First-principles data

LiBiO2 (space group Cc) / r2SCAN+rVV10 / theoretical min. direct gap 1.52 eV
TlFe2F7 (space group P4/mbm) / r2SCAN+U / magnetization M 0.0 μ_B/atom
RbBeP (space group Pnma) / hybrid DFT (HSE06) / theoretical bandgap energy 2.8 eV
L12 LiAl3 / DFT-PBE / E_f -0.1 eV per atom
YTa2B6 (space group P6/mmm) / DFT-PBE / E_f -0.7 eV per atom
KC2N3 (space group C2) / DD-r2SCANH / theoretical bandgap energy 8.0 eV
Cs2Te5 (space group Cmcm) / hybrid DFT (HSE06) / theoretical bandgap energy 1.1 eV
Fe2NiPd (space group P4/mmm), pair: Fe Ni / PET-OMATPES, in a cluster expansion on structures that the potential relaxed and DFT didn't / critical temperature for disordering predicted by a machine-learned interatomic potential's cluster expansion 1239 K / temperature for complete loss of chemical long-range order from an MLIP cluster expansion (CE) 1260 K / proportion of antisites at 1000 K predicted by a cluster expansion of machine learning interatomic potential energies 7.1 % / ordering energy from an MLIP-based cluster expansion 51 meV/atom
KLu(CO3)2 (space group C2/c) / PBE0 / volume per atom 13 Å^3/atom
CsBiO2 (space group Pbcm) / r2SCAN+rVV10 / theoretical min. direct gap 3.11 eV
Fe3TiO6 (space group P1) / r2SCAN+U / max. atomic moment 3.88 Bohr magnetons / magnetic polarization J 0.45 T / lowest energy among non-FM spin configurations, referenced to FM -120.2 meV per magnetic atom
Zn3MnSe4 (space group P-43m) / r2SCAN+rVV10 / volume per atom 23 Å^3/atom
AuBr (space group P42/ncm) / r2SCAN+D4 / magnetization M 0.0 μ_B/atom
silver ferrite (space group Pna21) / DFT-PBE / max. atomic moment 3.25 Bohr magnetons / magnetic polarization J 0.00 T / lowest energy among non-FM spin configurations, referenced to FM -548.5 meV per magnetic atom
Li2OsO4 (space group P-421m) / DFT (r2SCAN) / max. atomic moment 0.57 Bohr magnetons / magnetic polarization J 0.00 T / magnitude of the spin polarisation P at the Fermi energy 0.0 % / lowest energy among non-FM spin configurations, referenced to FM -17 meV per magnetic atom
CaMn3TiO8 (space group Cm) / DFT (r2SCAN) / volume per atom 11 Å^3/atom
thallium tetrachloroaurate (space group I4/mcm) / r2SCAN+rVV10 / volume per atom 29 Å^3/atom [experiment: TlAuCl4 (C2/c): volume = 28.26 Å³/atom (diffraction)]
YNiMn2O6 (space group Immm) / r2SCAN+U / max. atomic moment 3.06 Bohr magnetons / magnetic polarization J 0.68 T / magnitude of the spin polarisation P at the Fermi energy 100 % / lowest energy among non-FM spin configurations, referenced to FM -10 meV per magnetic atom
Zr3Pd2CuAl3 (space group P-62m) / DFT (r2SCAN) / incompressibility 140 GPa
manganese niobate (space group P42/mnm) / DFT (r2SCAN) / E_f -2.7 eV per atom
CrNbO4 (space group Cmmm) / r2SCAN+rVV10 / crystallographic density D_x 5.38 g/cm3 / decomposition energy (negative if stable) 34 meV/atom / energy of cohesion 6.39 eV per atom
GdRh2Pb (space group Fm-3m) / DFT (r2SCAN) / modulus of rigidity 40 GPa / elastic modulus 108 GPa
Hf2OSeS2 (space group Pmm2) / r2SCAN+rVV10 / E_f -2.1 eV per atom
ZrCo2Be (space group R-3m) / DFT-PBE / modulus of rigidity 38 GPa / elastic modulus 99 GPa